How well do first-principles methods describe EuTa2O6 (Pnma)?

Volume: expt.: 13.12 Å³/atom (diffraction) | calculated: r2SCAN meta-GGA 12.98 Å³/atom